Calculated properties

Within GW (G0W0 from PBE), anatase-type ZrO2 (I41/amd) (-1% biaxial strain in the (110) plane) is found to have a calculated lowest direct bandgap of 5.852 eV. In the lab, unstrained ZrO2 (monoclinic, P21/c) shows a smallest direct gap of 5.3 eV (electron energy loss spectroscopy).